DFT-PBEsol gives ScVSi2 (Pmc2_1, orthorhombic) (+3% uniaxial strain parallel to [001]) a calculated E_gap of 0.00 eV.
optB88-vdW predicts that TiNbAl2 (Fm-3m, cubic) has a calculated E_gap of 0.00 eV.
optB88-vdW gives Sn2S3Se (P3m1, trigonal) a calculated E_gap of 0.76 eV.
PW91 gives La3FeAl2O9 (P4/mmm, tetragonal) a calculated E_gap of 0.00 eV.
DFT-HSE06 predicts that a sheet of CrSBr (+1.2% uniaxial strain in its plane, at right angles to a shortest lattice vector) has a calculated E_gap of 1.71 eV.
DFT-HSE06 gives Mn2SeTe (P2/m) (+3% uniaxial strain along [001]) a calculated E_gap of 1.11 eV. In experiments on Mn2SeTe (alloy, P63mc), the band gap is 2.7 eV (film, UV-visible optical transmission).
DFT-PBEsol predicts that Hf2N2O (I4/mmm, tetragonal) has a calculated E_gap of 1.84 eV.
HSE06@PBE predicts that ZrGeSiO6 (P2, monoclinic) has a calculated E_gap of 6.38 eV.